Q: What does DFT (r2SCAN) give for BaRh2Ge2 [I4/mmm, no. 139]?
A: The D(E) averaged from about 0.2 eV below to about 0.2 eV above EF is 0.253 states/eV per atom.

Q: What does AM05 give for CaCu2S2 [I4/mmm, no. 139]?
A: The E_f is -0.82 eV atom⁻¹.

Q: What does DFT (PBEsol) give for a sheet of NbSnS4?
A: The D(E) averaged from about 0.2 eV below to about 0.2 eV above EF is 0.417 states/eV per atom.

Q: What does PET-OMat-S (machine-learned potential) give for gallium(III) phosphide (GaP) (-1% uniaxial strain along [110])?
A: The lowest zone-center optical phonon frequency (negative if imaginary) is 346.1 cm^-1.

Q: What does SevenNet-0 (machine-learned potential) give for Ca2SbTaO6 [I4/m, no. 87]?
A: The E_f is -2.48 eV atom⁻¹.

Q: What does GW (G0W0 from PBE) give for Sc2InGaO6 [P-3m1, no. 164]?
A: The calculated energy band gap is 3.46 eV.

Task: estimate the DFT (PBEsol) result for SnZrSi2O8 [I-4m2, no. 119] (remark: without LO-TO splitting).
Answer: ω_max(Γ) 991 cm^-1

Q: What does SCAN give for BaHfSi3O9 [P-6c2, no. 188] (remark: doubtful: it includes the strain energy of another functional's geometry)?
A: The E_f is -3.39 eV atom⁻¹.

Q: What does PET-OMat-S (machine-learned potential) give for ZrSi5N8 [R-3m, no. 166]?
A: The elastic stiffness constant C44 is 178.8 GPa.

Task: estimate the optB88-vdW result for IrO2 [P42/mnm].
Answer: D(E) averaged from about 0.2 eV below to about 0.2 eV above EF 0.515 states/eV per atom

Q: What does rev-vdW-DF2 give for GeSn2ZnO4 [P4/nmm]?
A: The calculated energy band gap is 0.86 eV.

Experiment gives BaSnO3 (Pm-3m) a volume of 13.87 Å³/atom (diffraction).
Task: estimate the DFT (PBE) result for cubic BaSnO3 [Pm-3m].
Answer: mean atomic volume 14.6 Å3/atom

Task: estimate the vdW-DF-C09 result for HfZrTiN3 [P3m1, no. 156] (-0.5% biaxial strain in the (0001) plane).
Answer: D(E) averaged from about 0.2 eV below to about 0.2 eV above EF 0.329 states/eV per atom

Task: estimate the PET-MAD-S 1.6 (machine-learned potential) result for ordered Ge0.875Si0.125 [P3m1, no. 156].
Answer: mean atomic volume 22.6 Å3/atom

Q: What does DFT (PBEsol) give for macedonite (lead titanium oxide)?
A: The lowest zone-center optical phonon frequency (negative if imaginary) is 89.14 cm^-1.

In experiments on unstrained Bi2Te3 (R-3m), the volume is 33.87 Å³/atom (diffraction).
Q: What does PBE+D3 give for bismuth(III) telluride (Bi2Te3) [R-3m, no. 166] (+1.2% biaxial strain in the (0001) plane)?
A: The mean atomic volume is 34.8 Å3/atom.